Computed values

When B2 RuGa (Pm-3m) (ε_biax = -1.5% in the (001) plane) is calculated with optB88-vdW, the mean atomic volume is 13.9 Å³ per atom. In experiments on unstrained RuGa (Pm-3m), the volume is 13.64 Å³/atom (diffraction).
When PrTiGe (P4/nmm) is calculated with r2SCAN+SOC (remark: doubtful), the net magnetic moment μ is 1.30 μB per atom.
We ran PET-MAD-S 1.6 (machine-learned potential) on ScMoN2 (Pmm2) and found that its formation energy is -1.24 eV per atom.
We ran WC on HgScAlSe2Te2 (C2) and found that its calculated smallest direct gap is 1.228 eV.